Simulation summary

Within PET-OMAD-S (machine-learned potential), half-Heusler MgAgSb is found to have a Hill shear modulus of 15.27 GPa, a Young's modulus (Voigt–Reuss–Hill average) of 42.32 GPa, a C11 of 69.17 GPa, a C12 of 58.20 GPa, a C44 of 29.38 GPa and a Hill-averaged Poisson ratio of 0.386. As measured, MgAgSb (I-4c2) has a Young's modulus of 55 GPa (polycrystal, nanostructure, indentation).
YGaN2 (space group P-4m2) was studied in PBE, where its calculated min. direct gap equals 1.817 eV.
Within PBEsol, LaZn (space group Pm-3m) (-1.5% biaxial strain in the (110) plane) is found to have a mass density of 6.895 g cm⁻³, a mean distance to the closest neighbouring atom of 3.147 angstrom, a shortest Zn nearest-neighbour distance of 3.147 angstrom, a maximum distance from Zn to its first-shell neighbors of 3.200 angstrom and a strain along the (110) plane normal of 0.970 %.
Within PBEsol, LiAlSi (space group F-43m) (remark: without LO-TO splitting) is found to have a top zone-centre optical mode of 372 cm^-1.